Task: estimate the optB88-vdW result for Hg3Al3S3I2Br in P31m.
Answer: volume 29.5 Å³ per atom

When NaNbO2 (P63/mmc) is measured, the volume is 11.01 Å³/atom (diffraction).
Q: What does WC give for NaNbO2 in P6_3/mmc, hexagonal?
A: The volume is 11.1 Å³ per atom.

Q: What does HSE give for AlGaInN4Sc in Cm, monoclinic?
A: The volume is 10.5 Å³ per atom.

Q: What does HSE give for FePt4Ru in Cmmm, orthorhombic (remark: doubtful)?
A: The volume is 14.5 Å³ per atom.

Task: estimate the MACE-MPA-0 (machine-learned potential) result for La2CoRhSi6 in Amm2.
Answer: volume 17.6 Å³ per atom

Q: What does HISS give for BiCuNa2 in Cmcm, orthorhombic?
A: The volume is 26.3 Å³ per atom.

Task: estimate the GGA-PBEsol result for Cd2MgSe3 in Cmc2_1, orthorhombic.
Answer: volume 27.4 Å³ per atom

Task: estimate the GGA-PBEsol result for Cu4SiGeTe6 in Cm.
Answer: volume 25.8 Å³ per atom

Task: estimate the SG4 result for Ba3Lu2O7 in I4/mmm, tetragonal.
Answer: volume 16.5 Å³ per atom

Task: estimate the GGA-PBEsol result for Ga3InN4 in Cm, monoclinic.
Answer: volume 12.3 Å³ per atom

Task: estimate the MACE-MPA-0 (machine-learned potential) result for ZrNi6Al in P4/mmm.
Answer: volume 12.3 Å³ per atom

Task: estimate the HSE06+D3 result for HfS4Sn in P3m1, trigonal (+3% uniaxial strain along [1-100]).
Answer: volume 23.6 Å³ per atom